DFT results

At the PBE0 level, tetragonal Zr4Sr3BaO12 (space group P-42m) (-0.5% biaxial strain parallel to (001)) shows a calculated band gap of 5.8 eV.
At the DFT (PBEsol) level, orthorhombic Ni5CoFeMn (space group Amm2) shows a calculated band gap of 0.0 eV.
At the hybrid DFT (HSE06) level, cubic AlPt7 (space group Fm-3m) (at 4 GPa) shows a calculated band gap of 0.0 eV.
According to r2SCAN+rVV10, trigonal Mo2Nb2CN3 (space group P3m1) (-2.4% uniaxial strain parallel to [0001]) has a calculated band gap of 0.0 eV.
According to mTASK, Ni4In5 (space group I4/mmm) has a calculated band gap of 0.0 eV.
According to mBEEF, monoclinic InCuCoSb (space group P2/m) (in the unit cell of CoAuInSb) has a calculated band gap of 0.0 eV.
According to DFT (r2SCAN), monoclinic WSnO5 (space group C2) has a calculated band gap of 2.7 eV.
According to DFT (r2SCAN), orthorhombic AgCNS (+1% uniaxial strain parallel to [001]) has a calculated band gap of 2.7 eV. Experiment gives AgCNS (C2/c) a band gap of 3.4 eV (powder, nanostructure, diffuse reflectance).
According to GW (G0W0@HSE06), BeZnSeTe (space group Pmm2) (-3% biaxial strain in the (010) plane, other dimensions held) has a calculated band gap of 2.5 eV.
According to HSE03, rhombohedral PdCoSi4 (space group R-3m) (in the unit cell of RuPdSi4) has a calculated band gap of 0.0 eV.
At the PBEsol+DMFT level, orthorhombic MoSe3 (space group Cmcm) shows a calculated band gap of 0.0 eV.
According to HSE06+D3(BJ), C7H5Br2NO2 (space group P-1) has a calculated band gap of 3.7 eV.
At the hybrid DFT (HSE06) level, monoclinic Cd3Ag2Au4 (space group C2/m) ((010) biaxial strain, ε∥ = -2.4%, ε⊥ = 0) shows a calculated band gap of 0.0 eV.
According to DFT (PBEsol), tetragonal Ni3FeMn2 (space group P4/mmm) has a calculated band gap of 0.0 eV.
According to hybrid DFT (HSE06), Pb2Sn6Se7S (space group Cm) (-2% biaxial strain in the (010) plane) has a calculated band gap of 0.8 eV.
According to HSE03, Nb4Mn2Ir4NiPtAl4 (space group I-42m) has a calculated band gap of 0.0 eV.
At the HSE06+D3 level, monoclinic As2SO2 (space group C2) shows a calculated band gap of 3.6 eV.
At the N12 level, tetragonal GaFe4 (space group I4/m) shows a calculated band gap of 0.0 eV.
At the PBEsol+D3(BJ) level, Bi2TeSeS (space group C2/m) shows a calculated band gap of 0.0 eV.
At the HSE12s+SOC level, trigonal Nb3ScC2P2 (space group P3m1) shows a calculated band gap of 0.0 eV.
According to r2SCAN+rVV10, trigonal BiIn5Ag2Ni2 (space group P3m1) (-3% biaxial strain parallel to (0001)) has a calculated band gap of 0.0 eV.
At the hybrid DFT (HSE06) level, KNaCdSnS4 (space group I-4) (I-4 order with 33% unlike pairs) shows a calculated band gap of 1.2 eV.
According to EV93, monoclinic CuSiS2Se (space group C2/m) (+3.6% biaxial strain parallel to (001)) has a calculated band gap of 0.0 eV.
At the DFT (PBEsol) level, rhombohedral Al3B2P3As2 (space group R3m) shows a calculated band gap of 0.3 eV.
According to MVS, orthorhombic Ga5Ti3 (space group Pmmm) has a calculated band gap of 0.0 eV.
At the hybrid DFT (HSE06) level, MnFe2SiGe (space group Pmm2) shows a calculated band gap of 0.0 eV.
At the DFT (r2SCAN) level, monoclinic BiScO3 (space group Cc) (+0.75% uniaxial strain parallel to [001]) shows a calculated band gap of 3.1 eV.
According to mBJ, theta-Al2O3 (+2.4% uniaxial strain parallel to [100]) has a calculated band gap of 6.5 eV. When unstrained Al2O3 (θ, C2/m) is measured, the band gap is 7.4 eV.
According to r2SCAN+D3(BJ), orthorhombic Sn2N2BrI (space group Pmm2) has a calculated band gap of 1.2 eV.
According to DFT (PBEsol), cubic FePb2AsO6 (space group Fm-3m) (remark: not the ground state) has a calculated band gap of 0.4 eV.
At the hybrid DFT (HSE06) level, rhombohedral Ni2Ca3O6 (space group R-3c) shows a calculated band gap of 2.8 eV.
At the DFT (PBEsol) level, CrPd9Au2 (space group I4/mmm) (I4/mmm order with 67% unlike pairs) shows a calculated band gap of 0.0 eV.